Computed values

HSE predicts that a neutral P vacancy (site 4 of 6) in InAl2P3 in P3m1 (48-atom cell, from the pure elements) (remark: doubtful: it includes the strain energy of another functional's geometry) has a defect formation energy of 2.60 eV. HSE gives substitutional tin on the zinc site in zinc telluride in P6₄22, no. 181 (substituted fraction x = 1/12) a lattice constant a of 4.322 Å, a lattice constant c of 9.940 Å and a change in volume per atom of 2.881 %. LDA gives Sc₃Cu₃SiGe₂(10-10) in P-62m, no. 189 (thickness t = 22.2 Å) a density of states within about 0.2 eV of the Fermi level of 0.259 states/eV per atom. SevenNet-l3i5 (machine-learned potential) gives the barium platinum telluride BaPtTe in P6₃/mmc, no. 194 a lowest optical phonon at the zone centre (negative if imaginary) of 33.88 cm⁻¹. r²SCAN predicts that a (110) slab of CdSnBi₂ intermetallic in I-42d, no. 122 (thickness t = 4.7 Å) has an ionization potential of 4.75 eV. LDA predicts that the yttrium gallium oxide Y₄Ga₂O in I4/mmm, no. 139 (remark: doubtful: it includes the strain energy of another functional's geometry) has an energy of formation of -1.31 eV per atom. SevenNet-l3i5 (machine-learned potential) gives substitutional cadmium on the gold site in TiAu₄ intermetallic in C2/m, no. 12 (substituted fraction x = 1/24) a substitution energy of 0.09 eV. GGA-PBEsol predicts that Sr substituting for Y in YRhAu2 in P4/mmm (1 in 8) (remark: doubtful) has a substitution energy of 1.57 eV. GGA-PBEsol gives a (001) slab of TbNiAl₂ intermetallic in Cmcm, no. 63 (thickness t = 10.3 Å) a surface energy of 1.82 J/m². HSE gives the potassium arsenide KAs₂ in C2/m, no. 12 a shortest distance between two atoms of 2.444 Å. r²SCAN gives the (001) surface of Ba2InO4 in I4/mmm (13.1 Å film) a surface energy of 0.56 J/m². PET-OMat-S (machine-learned potential) predicts that substitutional yttrium on the hafnium site in hafnium zirconium titanium telluride HfZrTiTe₆ in P3m1, no. 156 (substituted fraction x = 1/4) (remark: doubtful: it includes the strain energy of another functional's geometry) has a substitution energy of -0.65 eV. r²SCAN gives monoclinic wolframite-type copper tungstate(001) (thickness t = 10.0 Å) (remark: not the ground state) a theoretical band gap of 0.92 eV. When bulk CuWO4 (triclinic, wolframite-related, P-1) is measured, the band gap is 2.3 eV (300 K, optical absorption). optB86b-vdW+SOC gives a film with its surfaces parallel to the (100) planes of manganese aluminum (around 8 Å in thickness, indices relative to the ordered structure's axes, outermost Al exchanged for Ga) a density of states within about 0.2 eV of the Fermi level of 0.709 states/eV per atom, a largest spin moment on one atom of 2.729 μB and a largest orbital moment on one atom, in size of 0.023 μB. HSE predicts that the (10-10) surface of NaClF2 in R-3m (8.6 Å film) has a theoretical band gap of 3.65 eV. optPBE-vdW gives Sr2Pd in Pnma (remark: doubtful: it includes the strain energy of another functional's geometry) an energy of formation of -0.50 eV per atom. r²SCAN gives Mg₃Sc₃Pd₂Au intermetallic in P-62m, no. 189 a density of states within about 0.2 eV of the Fermi level of 0.826 states/eV per atom. r²SCAN gives a neutral C interstitial in Mg4YCu2 in R-3m (28-atom cell, from the pure elements) a defect formation energy of 0.78 eV. GGA-PBEsol gives FeCoP4 in P2/m a density of states within about 0.4 eV of the Fermi level of 0.355 states/eV per atom, a spin polarisation near the Fermi level of 8.91 % and a largest spin moment on one atom of 0.134 μB. MACE-MPA-0 (machine-learned potential) gives CrMn₂Co intermetallic in P4/mmm, no. 123 a volume of 12.2 Å³ per atom. Stillinger-Weber (force field) gives Cd₅S₃Te₂(11-20) in R3m, no. 160 (thickness t = 8.6 Å) a surface energy of 0.69 J/m². r2SCAN+SOC gives substitutional bismuth on the zirconium site in Zr₄Nb₂C₃N₃ in C2/m, no. 12 (substituted fraction x = 1/12) (remark: doubtful: it includes the strain energy of another functional's geometry) a substitution energy of 8.15 eV. HSE12s gives the (110) surface of AgHS in Ama2 (6.5 Å film) an electron affinity of 3.05 eV. r²SCAN gives substitutional europium on the rubidium site (next to 8 Rb and 6 Sb) in rubidium copper antimonide Rb₅CuSb₂ in R-3m, no. 166 (substituted fraction x = 1/20) a theoretical widest gap near the Fermi level of 0.413 eV and a theoretical gap between filled and empty levels of 0.148 eV. r²SCAN gives a neutral thallium vacancy in TlHSnF₆ in P1, no. 1 (36-site supercell) a theoretical widest gap near the Fermi level of 3.437 eV and a theoretical gap between filled and empty levels of 0.656 eV. HSE gives a (110) slab of Hf₅Ru₄Ni intermetallic in P4/mmm, no. 123 (thickness t = 9.0 Å) a theoretical band gap of 0.00 eV. GGA-PBEsol gives a neutral gallium vacancy (next to 1 As and 3 P) in In₃Ga₄P₄As₃ in R3m, no. 160 (42-site supercell) (remark: doubtful: the moment doesn't fit the electron count, so bands are partly filled on this k-mesh) a net spin moment of the cell of 0.556 μB and a largest spin moment on one atom of 0.102 μB. HISS gives substitutional cesium on the rubidium site in rubidium cadmium zirconium fluoride RbCdZrF₇ in Cmcm, no. 63 (substituted fraction x = 1/4) a theoretical widest gap near the Fermi level of 8.620 eV and a theoretical gap between filled and empty levels of 8.620 eV. HSE predicts that a neutral Ni vacancy (site 1 of 3) in Fe3Co4Ni5 in P2/m (24-atom cell) has a density of states within about 0.4 eV of the Fermi level of 0.319 states/eV per atom, a spin polarisation near the Fermi level of -36.69 %, a net spin moment of the cell of 39.33 μB and a largest spin moment on one atom of 3.336 μB. PET-OMat-S (machine-learned potential) gives Au substituting for Pt in C15 LaPt2 in Fd-3m (1 in 16) a substitution energy of 0.83 eV. HSE predicts that a neutral indium vacancy (site 3 of 6) in In₂AsSb in Pm, no. 6 (24-atom supercell, elemental reference states) (remark: doubtful: it includes the strain energy of another functional's geometry) has a defect formation energy of 3.02 eV. Stillinger-Weber (force field) predicts that Hg₂Zn₃Se₂S₂Te in Pm, no. 6 has a bulk modulus of 75 GPa.